Computed values

Calculations on In2AlAs3 (space group I-4m2) with r²SCAN+rVV10 yield a K0 of 66 GPa. Calculations on CuGa2AsTe2 (space group I-4m2) with DFT (r2SCAN) yield a K0 of 60 GPa. In experiments on PdSn4 (Ccce), the bulk modulus is 89 GPa (powder). With r²SCAN+rVV10, we obtain for PdSn4 (space group Ccce) a K0 of 70 GPa. With DFT (r2SCAN), we obtain for Ag2HgGeTe2S2 (space group C2) a K0 of 43 GPa. With DFT (r2SCAN), we obtain for Co3Ni (space group P63/mmc) a K0 of 228 GPa. With DFT (PBEsol), we obtain for Ag2Au3Zn3 (space group P4mm) a K0 of 136 GPa. Calculations on Lu5NiPb3 (space group P63/mcm) with DFT (r2SCAN) yield a K0 of 67 GPa. Calculations on GdMo2SiC (space group Cmcm) with DFT (r2SCAN) yield a K0 of 175 GPa. Calculations on Sb8Te3 (space group R-3m) with r²SCAN+D4 yield a K0 of 33 GPa. With r²SCAN+rVV10, we obtain for Sc5SbTe4 (space group I4/m) a K0 of 70 GPa. With DFT (r2SCAN), we obtain for Sc4BS3 (space group R-3m) a K0 of 98 GPa. Calculations on KSmO2 (space group R-3m) with DFT (r2SCAN) yield a K0 of 83 GPa.